First-principles data

Within BLYP, ZrNbNi2 (Pm) is found to have a ΔEf of -0.3 eV atom⁻¹.

PbGe5 (I-4m2) was studied in PBEsol, where its density of electronic states g(E) within roughly 0.2 eV on either side of the Fermi level equals 0.099 states/eV per atom.

Within MS2, Pd2GaSb (Pmn21) (remark: doubtful: it includes the strain energy of another functional's geometry) is found to have a ΔEf of -0.6 eV atom⁻¹.

GdPtHgCd (F-43m) was studied in PET-OMat-S (machine-learned potential), where its ΔEf equals -0.6 eV atom⁻¹.

Within PET-OMat-S (machine-learned potential), NaSb (P21/c) is found to have a cell volume per atom of 31 A^3/atom. As measured, NaSb (P21/c) has a volume of 29.80 Å³/atom (diffraction).

Within r2SCAN, alpha-Sn (remark: without LO-TO splitting) is found to have a highest phonon wavenumber at q = 0 (without LO–TO splitting) of 191 1/cm. In experiments on Sn (alpha (diamond cubic), Fd-3m), the highest zone-centre phonon is 196.7 cm⁻¹ (film, 300 K, Raman mapping).

TaWCr2P4 (Amm2) was studied in PET-OMat-S (machine-learned potential), where its cell volume per atom equals 14 A^3/atom.

Ge5HfN8 (I-4) was studied in PBEsol (remark: doubtful), where its ΔEf equals -0.3 eV atom⁻¹.

W was studied in PBE, where its mass density equals 18.93 g cm⁻³, its average nearest-neighbor distance ⟨dNN⟩ equals 2.756 Å, its a-axis lattice constant equals 3.183 Å and its average W-site bond length (8 nearest neighbors) equals 2.756 Å. In the lab, it shows a density of 19.3 g/cm³ (bcc, wire) and a = 3.16 Å (powder, Debye-Scherrer X-ray diffraction).

WMoS4 (Pm) (+1.5% biaxial strain in the (001) plane) was studied in PBE+D3(BJ), where its total (electronic + ionic) dielectric constant equals 13.

Within PBEsol, Fe4N (Pm-3m) (on the lattice of V4N) is found to have a density of electronic states g(E) within roughly 0.2 eV on either side of the Fermi level of 0.949 states/eV per atom, a spin polarization near EF of -68.53 % and a maximum local spin moment of 2.964 Bohr magnetons. Experiment gives unstrained Fe4N (perovskite type, Pm-3m) an ordered moment of 3 μB (for Fe, Fe(e) site).

TaMoCN (R3m) was studied in rVV10, where its density of electronic states g(E) within roughly 0.2 eV on either side of the Fermi level equals 0.351 states/eV per atom and its average electron speed at the Fermi level equals 5.740 10⁵ m/s.

Ruddlesden-Popper Sr2SnO4 (I4/mmm) was studied in r2SCAN+rVV10, where its electron effective mass m* equals 0.37 m₀.

Within PBEsol, TaWNb2P4 (Amm2) is found to have a computed band gap of 0.0 eV.

Pb2SnTiO6 (R3m) was studied in LDA, where its electron effective mass m* equals 0.91 m₀.

PbZrO3 (P4mm) (ε_biax = +1.2% in the (100) plane) was studied in PBEsol, where its cell length c equals 4.302 Å, its mass density equals 7.904 g cm⁻³, its average nearest-neighbor distance ⟨dNN⟩ equals 2.124 Å, its smallest first-neighbour distance of zirconium equals 1.959 Å, its longest Zr bond length in the first coordination shell equals 2.344 Å and its strain perpendicular to the (100) plane equals -0.821 %. Measurements on unstrained PbZrO3 (Pbam) find a density of 8.3 g/cm³.